DFT results

Q: What does HSE06 give for Ta4Nb2C3 (space group P31m) (remark: without LO-TO splitting)?
A: The maximum zone-center phonon frequency (no LO-TO splitting) is 690 cm^-1.

Task: estimate the vdW-DF2 result for Ag3Na3Sb2 (space group R-3m) (ε_[0001] = +2%, uniaxial).
Answer: volume 28.7 Å³ per atom

Task: estimate the optB88-vdW result for MgHfAu4Zn2 (space group P4/mmm).
Answer: D(E) averaged from about 0.2 eV below to about 0.2 eV above E_F 0.373 states/eV per atom

Task: estimate the r2SCAN+D3(BJ) result for Zr6Se3S (space group Amm2).
Answer: average distance d_avg from S to the 5 nearest atoms 2.651 Å

Task: estimate the LDA result for TaTi5 (space group P-62m).
Answer: volume 16.4 Å³ per atom

Task: estimate the PBEsol result for Li2GeSe2Te (space group Imm2) (+3% equibiaxial strain in (001), other strain components zero) (remark: doubtful).
Answer: average high-frequency dielectric constant 6.763 and directionally averaged long-wavelength refractive index 2.601

Task: estimate the PBEsol result for Si7C (space group Amm2) (on the lattice of Ge7C).
Answer: lowest zone-center optical phonon frequency (negative if imaginary) 116.9 cm^-1

Q: What does vdW-DF-cx give for CoIrW2 (space group I4/mmm)?
A: The D(E) averaged from about 0.2 eV below to about 0.2 eV above E_F is 0.497 states/eV per atom and the average electron speed at the Fermi level is 6.334 10⁵ m/s.

Task: estimate the MACE-MPA-0 (machine-learned potential) result for NiZnSb (space group F-43m).
Answer: volume 17.7 Å³ per atom

Q: What does PBEsol give for TiSiC2 (space group R3m)?
A: The direction-averaged hole mass m_h (harmonic mean) is 1.370 m_0, the VRH shear modulus G is 64.45 GPa, the Hill Young's modulus E_H is 173.6 GPa, the c11 is 348.7 GPa and the c12 is 112.8 GPa.

Q: What does HSE06 give for InAgSr (space group Imm2) (-1.5% biaxial strain parallel to (001))?
A: The calculated energy gap is 0.00 eV.

Q: What does HSE06 give for Re2NbTa3 (space group P4/mmm)?
A: The calculated energy gap is 0.00 eV.

Q: What does PBEsol give for Y2SrP (space group R-3m)?
A: The formation enthalpy is -0.75 eV/atom.

Task: estimate the PET-OMAD-S (machine-learned potential) result for GaB3Sb2As2 (space group Cm).
Answer: volume 17.7 Å³ per atom

Q: What does LDA give for Ir5RuCr2 (space group I4/mmm) (remark: doubtful: it includes the strain energy of another functional's geometry)?
A: The formation enthalpy is -0.14 eV/atom.

Task: estimate the SCAN result for SnTiS3Se (space group Pm) (remark: doubtful: it includes the strain energy of another functional's geometry).
Answer: formation enthalpy -0.88 eV/atom

Q: What does WC give for AlGa3N2P2 (space group Amm2)?
A: The volume is 15.6 Å³ per atom.

Q: What does PBEsol give for Mg7HgO8 (space group Cmmm) (remark: without LO-TO splitting)?
A: The maximum zone-center phonon frequency (no LO-TO splitting) is 625 cm^-1.

Task: estimate the GAM result for 3R-NbS2 (space group R3m) (+3% shear strain between [11-20] and [0001]).
Answer: D(E) averaged from about 0.2 eV below to about 0.2 eV above E_F 0.969 states/eV per atom and average electron speed at the Fermi level 2.088 10⁵ m/s

Q: What does HSE06 give for magnesium metastannate (space group P21/m) (remark: without LO-TO splitting)?
A: The maximum zone-center phonon frequency (no LO-TO splitting) is 732 cm^-1.

Q: What does PET-OMat-S+D3(BJ) (machine-learned potential) give for CdCs2Cl2Br2 (space group I4/mmm)?
A: The VRH shear modulus G is 6.18 GPa, the Hill Young's modulus E_H is 16.63 GPa, the c11 is 34.31 GPa, the c12 is 10.36 GPa, the c13 is 10.01 GPa and the c33 is 32.78 GPa.

Q: What does SCAN+rVV10 give for KCsO2 (space group C2/c)?
A: The direction-averaged hole mass m_h (harmonic mean) is 3.287 m_0.

Q: What does HSE06 give for Ni4SnSiO8 (space group F-43m)?
A: The formation enthalpy is -1.79 eV/atom.

Task: estimate the PBEsol result for Hf3ZrC4 (space group Pmmm) (in the ZrNb3C4 lattice).
Answer: D(E) averaged from about 0.2 eV below to about 0.2 eV above E_F 0.137 states/eV per atom

Q: What does GW (G0W0 from PBEsol) give for PdSrH4 (space group Immm) (sheared by +1.5% between the [001] and [100] axes)?
A: The calculated energy gap is 2.76 eV.

Q: What does PBEsol give for BeHg2S3 (space group Imm2)?
A: The volume is 20.9 Å³ per atom.

Task: estimate the r2SCAN result for Sr4MgTe5 (space group I4/mmm).
Answer: effective mass of electrons 0.38 m_0

Q: What does PET-MAD-S 1.6+D3(BJ) (machine-learned potential) give for Cs4SiGeS6 (space group Cm) (P = 2 GPa)?
A: The volume is 30.3 Å³ per atom.

Task: estimate the HSE06 result for La6Sb3Se2S (space group C2/m) (ε_[010] = +3%, uniaxial).
Answer: volume 31.9 Å³ per atom

Q: What does PET-OMat-S (machine-learned potential) give for VCu2LiS4 (space group P-42m)?
A: The K_0 is 26 GPa.

Q: What does HSE06 give for ilmenite-type zinc metastannate (-1.5% biaxial strain parallel to (0001))?
A: The calculated E_g (direct) is 3.544 eV.
Experiment gives unstrained ZnSnO3 (R-3) an optical gap of 3.7 eV (at an unstated temperature, by optical absorption).

Q: What does HSE12 give for CdZn3Se2STe (space group Cm)?
A: The calculated E_g (direct) is 2.129 eV.